First-principles data

| Compound | Symmetry | Case | measured | Functional | Remark | Result |
|---|---|---|---|---|---|---|
| Al5PAs3Sb | R3m | - | - | PET-MAD-S 1.6 (machine-learned potential) | without LO-TO splitting | highest phonon wavenumber at q = 0 (without LO–TO splitting) 434 1/cm |
| SnSi4C5 | P3m1 | neutral interstitial hydrogen atom, 40 atoms per supercell, pure elements as reference | - | r²SCAN | - | E_f 2.23 eV |
| Ti3CN2 | P-3m1 | (10-10) face, 7.9 Å slab | - | SevenNet-0 (machine-learned potential) | - | surface energy γ 2.76 J/m2 |
| LuAuSn | - | (110) film, about 7 Å thick, with Hg for the outermost Au | - | LDA | - | mean density of states in a window of roughly ±0.2 eV centred on E_F 0.594 states/eV per atom |
| Cd5S2Se2Te | Imm2 | (100) face, 8.6 Å slab | - | GGA-PBEsol | - | surface energy γ 0.32 J/m2 |
| NbTa2C3 | P-3m1 | neutral interstitial nitrogen atom, 24 atoms per supercell, pure elements as reference | - | LDA | doubtful: it includes the strain energy of another functional's geometry | E_f 3.10 eV |
| 4H-SiC | P63mc | B substituting for Si (site 1 of 2), 25% B | undoped SiC (4H, P63mc): band gap 3.2 eV (298 K) | GFN1-xTB (tight binding) | - | calculated width of the largest electronic gap close to E_F 1.777 eV; calculated ε(lowest unoccupied) − ε(highest occupied) 0.000 eV |
| lanthanum tantalate | Cmc21 | - | volume 13.61 Å³/atom (diffraction) | GGA-PBEsol | - | average volume per atom 13.5 A^3/atom |
| SnPb3Se4 | Pm-3m | neutral Pb vacancy, 32-atom cell, from the pure elements | - | PET-OMAD-S (machine-learned potential) | - | E_f 1.53 eV |
| antifluorite potassium telluride | - | iodine at the tellurium position, 1/8 substitution | - | HSE | - | calculated width of the largest electronic gap close to E_F 2.336 eV; calculated ε(lowest unoccupied) − ε(highest occupied) 0.000 eV; largest single-site spin moment (m_max) 0.007 μB |
| Nb2GeS | Imm2 | - | - | optB86b-vdW | doubtful | mean density of states in a window of roughly ±0.2 eV centred on E_F 0.195 states/eV per atom |
| Hf3SeS5 | - | ultrathin sheet | - | revPBE | doubtful: it includes the strain energy of another functional's geometry | E_mix (reference: HfS2 and HfSe2 sheets of the same type) -1.014 meV per atom |
| ScLaTe | P4/nmm | (100) face, 11.1 Å slab | - | revPBE | doubtful: it includes the strain energy of another functional's geometry | surface energy γ 0.71 J/m2 |
| Ti4ZrHfN6 | C2/m | neutral hafnium-on-titanium antisite (site 1 of 2), 24 atoms per supercell, pure elements as reference | - | GGA-PBEsol | - | E_f 0.17 eV |
| CoMnVTi | P4mm | - | - | GGA-PBE | - | mean density of states in a window of roughly ±0.4 eV centred on E_F 0.796 states/eV per atom; spin polarisation in the vicinity of the Fermi level 30.62 %; largest single-site spin moment (m_max) 0.772 μB |
| GaIn3P4 | R3m | neutral indium-site vacancy (site 2 of 3), supercell size: 32 atoms | - | PBEsol+D3 | doubtful: the moment doesn't fit the electron count, so bands are partly filled on this k-mesh | total spin moment m_s of the cell 0.815 μB; largest single-site spin moment (m_max) 0.482 μB |
| Ni2STe | R3m | ultrathin sheet, 1 ML | - | PBE+D3(BJ) | - | formation enthalpy -0.09 eV atom⁻¹ |
| MoSeTe | R3m | ultrathin sheet, 1 ML | - | PBE+D3(BJ) | - | calculated VBM–CBM gap 1.36 eV |
| ScInN2 | Cm | germanium at the nitrogen position (site 2 of 6), 1/18 substitution | - | RPBE | doubtful: the moment doesn't fit the electron count, so bands are partly filled on this k-mesh | total spin moment m_s of the cell 0.839 μB; largest single-site spin moment (m_max) 0.304 μB |
| Bi4Sb4S6TeSe5 | Pm | - | - | r2SCAN+rVV10 | doubtful: it includes the strain energy of another functional's geometry | formation enthalpy -0.37 eV atom⁻¹ |
| CdHgZnTe3 | Cm | (010) surface, 6.9 Å film | - | GGA-PBE | - | E_vac − E_VBM 5.15 eV |
| Sn2Ge2Te3Se | - | ultrathin sheet | - | GGA-PBE | - | calculated VBM–CBM gap 0.89 eV |
| CdI2-type magnesium chloride | - | - | MgCl2 (R-3m): formation enthalpy -641.7 kJ/mol, or -2.217 eV/atom (298 K, reviewed thermochemical data) | LDA | doubtful: it includes the strain energy of another functional's geometry | formation enthalpy -2.09 eV atom⁻¹ |
| Hg2ZnS3 | Imm2 | - | - | r²SCAN | - | Debye temperature (elastic) 202.7 K |
| IrRu | P-3m1 | - | - | GGA-PBE | doubtful: it includes the strain energy of another functional's geometry | formation enthalpy -0.01 eV atom⁻¹ |
| ScCsF4 | I-4m2 | (100) face, 8.1 Å slab | - | optB88-vdW | doubtful: it includes the strain energy of another functional's geometry | surface energy γ 0.08 J/m2 |
| IrO2 | - | (001) film, about 10 Å thick | - | HSE | doubtful: this k-mesh is coarse for a metal | workfunction 5.30 eV |
| anatase-type tin dioxide | I41/amd | (110) face, 7.1 Å slab | SnO2 (P42/mnm): ionisation energy 8.6 eV | GGA-PBE | - | E_vac − E_VBM 6.52 eV |
| Nb3TiC2N2 | P-6m2 | (11-20) face, 4.6 Å slab | - | r²SCAN | - | calculated VBM–CBM gap 0.00 eV |
| cubic gallium antimonide | - | (110) face, 10.8 Å slab | bulk GaSb (sphalerite, F-43m): band gap 0.72 eV | GGA-PBEsol | - | calculated VBM–CBM gap 0.43 eV |
| Zr3O | P6322 | - | - | SCAN | doubtful: it includes the strain energy of another functional's geometry | formation enthalpy -1.56 eV atom⁻¹ |
| GeSi2C2Sn | P3m1 | neutral carbon-on-germanium antisite, supercell size: 24 atoms | - | GGA-PBEsol | doubtful | mean density of states in a window of roughly ±0.4 eV centred on E_F 0.135 states/eV per atom |